Calculated properties

| Compound | Space group | Method | Mean atomic volume [Å³ per atom] | experimental value |
|---|---|---|---|---|
| ordered Ta0.375Nb0.625 | Pmmm, orthorhombic | LDA | 17.2 | - |
| gold lead phosphide Au2PbP2 | Cmcm, orthorhombic | PET-OMat-S (machine-learned potential) | 21.7 | volume = 20.64 Å³/atom (diffraction) |